triclinic HgC$_4$F$_6$ in P$\bar{1}$ / optB86b-vdW / volume 14 Å³/atom [experiment: volume = 13.73 Å³/atom (110 K, diffraction)]
tetragonal CdGa$_2$Se$_4$ (cadmium gallium selenide) in I4/m / G0W0 with spin-orbit coupling / computed band gap 2.2 eV [experiment: CdGa2Se4 (I-4): band gap = 2.43 eV]
hexagonal Sc$_3$In in P6$_3$/mmc / r2SCAN / magnetic moment 0.5 μB/atom [experiment: saturation moment per atom = 0.05 μB]
triclinic Cu$_2$WO$_4$ in P$\bar{1}$ / strained cells' stresses (r²SCAN) / longitudinal modulus, as AMSET was given it 94 GPa
orthorhombic GaAlN$_2$ in Pna2$_1$ / HSE06 / computed least direct gap 4.44 eV
CdZn3Se4 in P-43m / r2SCAN / volume 24 Å³/atom
tetragonal Zn$_2$SiSe$_4$ in I$\bar{4}$2m / Boltzmann equation in r²SCAN+rVV10 / share of the lattice thermal conductivity that is tunnelling between modes at 300 K by the Boltzmann equation in r2SCAN 1.06 % / ratio of the best direction's lattice thermal conductivity to the worst's at 300 K by the Boltzmann equation in r2SCAN 1.53 / lattice thermal conductivity in its worst direction at 300 K by the Boltzmann equation in r2SCAN 6.54 W/(m K) / mean width of the phonons, as a share of their frequency, at 300 K by the Boltzmann equation in r2SCAN 0.98 % / mean lattice thermal conductivity at 300 K by the Boltzmann equation in r2SCAN 7.69 W/(m K)
cubic MgAuIn in F$\bar{4}$3m / r2SCAN / shear modulus 23 GPa / Young's modulus 63 GPa